When face-centered cubic Pt is calculated with LDA, the bulk modulus B_0 is 311 GPa. Measurements on Pt (Fm-3m) find a bulk modulus of 278.3 GPa (300 K).
When GeO in R-3m (at the lattice parameters of NiO) is calculated with PBEsol, the elastic tensor component C11 is 484.7 GPa, the elastic tensor component C12 is 484.8 GPa, the elastic tensor component C13 is 604.1 GPa, the elastic tensor component C33 is 324.3 GPa and the elastic tensor component C44 is 135.0 GPa.
When Ga6La in Pm-3m is calculated with MACE-MPA-0 (machine-learned potential) (remark: without LO-TO splitting), the highest phonon wavenumber at q = 0 (without LO–TO splitting) is 374 cm-1.
When CsTlP2S6 in Imm2 (-2.4% biaxial strain in the (100) plane) is calculated with PBEsol, the strain energy per atom is 3.581 meV atom⁻¹ and the half-trace of the in-plane stress tensor (compression negative) is -0.880 GPa.
When MoWS4 in P-6m2 is calculated with PBE+D3(BJ), the ε(0) is 12.3.
We ran revPBE on Bi2VMnBr2 in Pm (remark: not the ground state) and found that its average DOS within approximately ±0.2 eV of the Fermi level is 0.596 states/eV per atom, its spin polarisation in the vicinity of the Fermi level is 16.65 % and its largest on-site spin moment is 3.804 μ_B.
When cubic AlF3 (biaxial ε_∥ = +0.75%, (111) plane) is calculated with PBEsol, the cell length a is 3.618 Å, the D_calc is 2.946 g cm⁻³, the average nearest-neighbor distance is 1.809 Å, the shortest Al–neighbor distance in the first coordination shell is 1.809 Å, the longest Al bond length in the first coordination shell is 1.809 Å and the ε_⊥ (normal to the (111) plane) is -0.696 %. As measured, unstrained AlF3 (trigonal, R-3c) has a density of 3.1 g/cm³.
When LaAgSb2 in P4/nmm (-2.4% biaxial strain in the (100) plane) is calculated with r2SCAN, the half-trace of the in-plane stress tensor (compression negative) is -2.966 GPa.
When V2ZrN3 in C2/m is calculated with MACE-MPA-0 (machine-learned potential), the bulk modulus B_0 is 206 GPa.
We ran PBE on CdHgSe2 in P3m1 (+0.75% uniaxial strain along [1-100]) and found that its volume per atom is 30.4 Å³/atom.
When HfGeSi in F222 is calculated with PBEsol, the average DOS within approximately ±0.2 eV of the Fermi level is 0.315 states/eV per atom.
When TlBiO3 in Pm-3m is calculated with PBEsol, the D_calc is 10.02 g cm⁻³, the average nearest-neighbor distance is 2.298 Å, the cell length a is 4.245 Å and the average nearest-neighbor distance at the 12-coordinate Tl site is 3.002 Å.
We ran PBE on In2AlGaO6 in R3 (-2% biaxial strain in the (0001) plane) and found that its lowest optical-branch frequency at the BZ center (negative for an imaginary mode) is 139.2 cm-1, its orientationally averaged electronic relative permittivity ε_r,∞ is 4.368, its polarization-averaged long-wavelength refractive index is 2.090 and its refractive index difference n_e − n_o is -0.046.
When rocksalt InTe ((001) in-plane biaxial strain of +1%, no out-of-plane cell relaxation) is calculated with PBE (remark: without LO-TO splitting), the highest phonon wavenumber at q = 0 (without LO–TO splitting) is 79 cm-1.
When cubic CsPbBr3 in Pm-3m (-1.2% uniaxial strain along [110]) is calculated with PBE, the calculated bandgap energy is 1.76 eV.
When CoNi2Pd in P2/m is calculated with optB88-vdW, the net magnetization is 0.84 μ_B/atom.
We ran PET-OMat-S (machine-learned potential) on Cd3Ta in Pm-3m and found that its volume per atom is 19.9 Å³/atom.
When Al4CoRhMo2 in R-3m (external pressure of 12 GPa) is calculated with r²SCAN+rVV10 (remark: doubtful), the spin polarisation in the vicinity of the Fermi level is -72.04 %.
We ran PBEsol on CuCoAl2 in P4/mmm and found that its volume per atom is 12.1 Å³/atom.
When Ti2HfSi2 in I4/mmm (biaxial ε_∥ = -2.4%, (110) plane) is calculated with PBE, the cell length a is 3.787 Å, the lattice parameter c is 11.23 Å, the D_calc is 6.822 g cm⁻³, the average nearest-neighbor distance is 2.484 Å, the shortest Ti–neighbor distance in the first coordination shell is 2.532 Å and the longest Ti bond length in the first coordination shell is 2.736 Å.
We ran PBEsol on ZrTa2W2C5 in Imm2 and found that its ΔH_f is -0.39 eV per atom.
When ScN in Fm-3m (at the lattice parameters of TiN) is calculated with r2SCAN, the average DOS within approximately ±0.2 eV of the Fermi level is 0.018 states/eV per atom.
We ran PET-OMat-S (machine-learned potential) on Ge3Si3N8 in Pm and found that its volume per atom is 11.6 Å³/atom.
When monoclinic VAg3O4 is calculated with r2SCAN, the ε(0) is 10.4. As measured, VAg3O4 (C2/c) has a static permittivity of 13 (polycrystal, 92% dense, 298 K, AC impedance spectroscopy).